## TaOs2Al (Fm-3m)
r²SCAN+rVV10 results
heat of formation: -0.67 eV/atom

## Li2HfMoO6 (lithium hafnium molybdenum oxide) (C2, No. 5), ε_biax = -2.4% in the (010) plane, all other strains zero
PET-OMAD-S (machine-learned potential) results
strain energy Es: 6.328 meV/atom
average in-plane stress (tensile positive): -3.794 GPa

## ordered In0.75Al0.25As (Cm, No. 8), under uniaxial strain of +1% in the [100] direction
PBE results
strain energy Es: 0.654 meV/atom
uniaxial stress (+ tensile, − compressive): 0.871 GPa

## RbSn2PCl6 (P4/mmm), -1.2% biaxial strain in the (100) plane
PBEsol results
lattice constant c: 10.66 Å
density ρ: 3.179 g/cm^3
average distance from each atom to its closest neighbor: 2.849 Å
shortest bond length from P to its first coordination sphere: 3.726 Å
longest center-to-vertex distance in the P coordination polyhedron: 3.971 Å
lattice strain perpendicular to the (100) planes: 0.371 %

## TaWS2Se2 (P-6m2, No. 187)
optB88-vdW results
density of states within about 0.2 eV of the Fermi energy: 0.450 states/eV per atom

## RuWO5 (ruthenium tungsten oxide) (Amm2, No. 38), biaxially strained by +1.5% in the (100) plane
PET-OMat-S (machine-learned potential) results
V/N: 13.8 A^3/atom

## SnCdSe2 (tin cadmium selenide) (P4/mmm, No. 123), ε = +2.4% along [001], all other strain components zero
PBEsol results
remark: doubtful: the differences between the cells may be largely numerical noise or rounding
density of states within about 0.2 eV of the Fermi energy: 0.212 states/eV per atom

## A-type Lu2O3 (P-3m1, No. 164)
GW (G₀W₀@PBE) results
remark: doubtful: the result may have an error that comes from the set-up or the analysis
calculated minimum direct band gap: 4.198 eV
expt.: Lu2O3 (Ia-3): band gap = 5.5 eV (optical edge)